{"compound": "GaCoMn", "space_group": "P3m1", "system": "(01-11) face", "method": "DFT (r2SCAN)", "E_surf [J/m²]": 1.92}
{"compound": "Cu5SrP2", "space_group": "R-3m", "method": "DFT (r2SCAN)", "E_f [eV/atom]": -0.21}
{"compound": "La3SbN2", "space_group": "Pmmn", "method": "DFT (r2SCAN)", "D_calc [g/cm3]": 6.37, "energy above the lowest-energy combination of other phases [meV atom⁻¹]": 13, "cohesive energy per atom [eV/atom]": 5.54}
{"compound": "Cd5IrY6", "space_group": "Immm", "method": "DFT (r2SCAN)", "D_calc [g/cm3]": 7.18, "energy above the lowest-energy combination of other phases [meV atom⁻¹]": -3, "cohesive energy per atom [eV/atom]": 3.59, "DOS at EF [per eV per atom]": 0.62}
{"compound": "ZnLa2Sb4", "space_group": "P-4m2", "method": "the bands' velocities (r2SCAN, with PBEsol's spin-orbit correction)", "ħω_p (r2SCAN, incl. any SOC correction) [eV]": 4.25}
{"compound": "Nb3CoS6", "space_group": "P6322", "method": "DFT (r2SCAN)", "E(lowest collinear) − E(noncollinear) [meV per magnetic atom]": 0.0, "energy gain of noncollinear order at fixed geometry [meV per magnetic atom]": 0.0, "energy lowering from the most stable planar or collinear to a non-coplanar spin structure [meV per magnetic atom]": 0.0, "stabilisation energy of the lowest-energy order found (collinear or non-collinear) with respect to the candidate's own magnetic order [meV per magnetic atom]": 0.0, "net moment per magnetic atom from an unconstrained noncollinear calculation [μ_B]": 0.00, "magnetisation with non-collinear order allowed [T]": 0.00}
{"compound": "langasite-type BTGS", "observed": "volume 14.17 Å³/atom (298 K, diffraction)", "method": "hybrid DFT (HSE06)", "volume per atom [Å^3/atom]": 14.3}
{"compound": "HfGe", "space_group": "Pnma", "method": "the Boltzmann equation for a metal (r2SCAN, scaled by Ziman's formula, with PBEsol's spin-orbit correction)", "r2SCAN Ziman electron-phonon resistivity at 77 K, SOC-corrected where applicable [μΩ-cm]": 7.36}
{"compound": "In8Mg", "space_group": "I4/mmm", "method": "rev-vdW-DF2", "computed band gap [eV]": 0.00}
{"compound": "ZnCd2MgTe4", "space_group": "I-4", "system": "temperature: 300, mass of: Mg, mass: 112.4", "method": "Boltzmann equation in the hybrid HSE06, with Mg's mass set to 112.4", "κC/(κP + κC) at room temperature (phonon BTE, HSE06, mass substitution on one element) [%]": 1.76, "four-phonon scattering fraction for heat-carrying phonons at room temperature (BTE, HSE06, one element's mass changed) [%]": 17.3, "κL-weighted median phonon MFP at room temperature (HSE06 BTE, one element's atomic mass modified) [nm]": 158.3, "a-axis phonon thermal conductivity κph at room temperature from HSE06 Boltzmann transport with one element's mass artificially changed [W m-1 K-1]": 5.61, "b-axis lattice thermal conductivity κ_lat at room temperature with mass substitution on one element (HSE06, phonon BTE) [W m-1 K-1]": 5.61, "HSE06 phonon thermal conductivity in the c direction at room temperature from the Boltzmann transport equation with the mass of one atomic species changed [W m-1 K-1]": 5.21}
{"compound": "Zr3B4", "space_group": "Immm", "method": "G₀W₀@r2SCAN", "G0W0 quasiparticle lifetime of electrons 2 eV above the Fermi level [fs]": 8.7, "inelastic mean free path (IMFP) of 2 eV electrons from G₀W₀ [nm]": 5.6, "inelastic mean free path (IMFP) of 5 eV electrons from G₀W₀ [nm]": 1.21, "hot-hole lifetime at 2 eV (G0W0) [fs]": 6.6, "hole λ_inel (2 eV, G₀W₀) [nm]": 1.8}
{"compound": "ZrGaSe", "space_group": "P4/nmm", "system": "temperature: 300, grain: 1", "method": "hybrid DFT (HSE06)", "Γ_4ph/Γ_total of heat-carrying modes (300 K, BTE, HSE06) [%]": 11.0, "cutoff MFP giving half of the total lattice thermal conductivity at room temperature by the BTE with the HSE06 hybrid functional [nm]": 19.6}
{"compound": "RhAg6F12", "space_group": "R-3", "method": "DFT (r2SCAN)", "E_f [eV/atom]": -1.41}
{"compound": "As2TeSe2", "space_group": "C2/m", "system": "temperature: 600, bands: hse06, doping: 19", "method": "Boltzmann transport at a constant relaxation time (r2SCAN's bands fitted to HSE06's, with spin-orbit coupling)", "n-type Seebeck coefficient S (10¹⁹ cm⁻³, 600 K, CRTA) [μV/K]": -288, "electron inertial (conductivity) effective mass at 600 K for n = 10¹⁹ cm⁻³ [m_0]": 0.22, "Nv*K* for 10¹⁹ electrons/cm³ at T = 600 K": 3.0, "doping-optimized n-type power factor at 600 K for a 10 fs scattering time [μW/(cm K²)]": 15.5, "best-axis power factor S²σ at optimal electron doping at 600 K for a relaxation time of 10 fs [μW/(cm K²)]": 48.1, "n-type power factor anisotropy at 600 K (best-axis peak over worst-axis value at the same doping)": 3.2}
{"compound": "wolframite-type manganese molybdate", "space_group": "P2/c", "method": "HSE06 with spin-orbit coupling where it matters, over all directions", "remark": "without spin-orbit coupling", "conduction-band effective mass [m_0]": 2.56}
{"compound": "Zn2MgS3", "space_group": "Cmc21", "method": "DFT (r2SCAN)", "volume per atom [Å^3/atom]": 20.6}
{"compound": "Pt5Ca6", "space_group": "Immm", "method": "DFT (r2SCAN)", "volume per atom [Å^3/atom]": 22.7}
{"compound": "VCuO3", "space_group": "C2/c", "method": "r2SCAN+U", "computed band gap [eV]": 1.12}
{"compound": "HZO", "space_group": "P-4m2", "method": "at 1064 nm, r2SCAN carried to HSE06's gap by Miller's rule", "maximum SHG coefficient d for parallel pump and harmonic polarizations at 1064 nm [pm/V]": 0.92, "orientationally averaged second-order non-linear coefficient d for a 1064 nm pump [pm/V]": 0.67, "nonlinear optical figure of merit d²/n³ for phase matching at 1064 nm [pm²/V²]": 0.06}
{"compound": "BaSr8Ca4", "space_group": "I4/m", "method": "DFT (r2SCAN)", "K0 [GPa]": 13}
{"compound": "ScNiGe", "space_group": "Pnma", "method": "r2SCAN+rVV10, from the optical spectrum", "Drude plasma frequency [eV]": 3.60}
{"compound": "Nb5Se4", "space_group": "I4/m", "method": "r2SCAN+rVV10", "E_f [eV/atom]": -0.82}
{"compound": "Ga6Mn2Zr3", "space_group": "Pmmn", "method": "DFT (r2SCAN)", "largest atom-resolved magnetic moment [μ_B]": 3.49, "magnetisation μ0M [T]": 0.00, "unsigned degree of spin polarisation at EF [%]": 0.00, "energy by which FM order is favored over the best competing order [meV per magnetic atom]": -28}
{"compound": "Bi2OSe2", "space_group": "P4/nmm", "method": "hybrid DFT (HSE06)", "computed band gap [eV]": 1.10}
{"compound": "IrCrO4", "space_group": "I41md", "method": "DFT (r2SCAN)", "D_calc [g/cm3]": 8.41, "energy above the lowest-energy combination of other phases [meV atom⁻¹]": 5, "cohesive energy per atom [eV/atom]": 5.24, "DOS at EF [per eV per atom]": 0.32}
{"compound": "AgIn2AsS2", "space_group": "I-4m2", "method": "r2SCAN+rVV10", "r2SCAN-BTE phonon thermal conductivity at room temperature, maximised over all directions [W m-1 K-1]": 1.80}
{"compound": "V13Re2", "space_group": "P-1", "system": "(023) surface", "method": "DFT (r2SCAN)", "E_surf [J/m²]": 2.74}
{"compound": "Mo2TiSi6", "space_group": "C222", "method": "DFT (r2SCAN)", "bandwidth of hyperbolic dispersion [eV]": 0.00, "C*ab": 1, "CIELAB L*": 76.6, "a*": 1, "colour coordinate b*": 1, "lowest plasma energy ħω_p over all polarisations [eV]": 1.78}
{"compound": "Al2Mg2S5", "space_group": "P-3m1", "method": "r2SCAN+rVV10", "magnetic moment [μB/atom]": 0.00}
{"compound": "LiGeSbSe3", "space_group": "P3m1", "system": "gap: HSE06, wavelength: 1550, thickness: 500", "method": "an independent-particle absorption spectrum (r2SCAN+rVV10, shifted to HSE06's gap)", "computed absorption onset relative to the band gap [eV]": 0.21, "refractive index at 1550 nm": 4.40, "birefringence value (Δn) at λ = 1550 nm": 0.288}
{"compound": "Fe3Mo2Si", "space_group": "R-3m", "method": "OFR2", "E_f [eV/atom]": -0.24}
{"compound": "Sn2SeS", "space_group": "Pmc21", "method": "r2SCAN+rVV10", "volume per atom [Å^3/atom]": 25.9}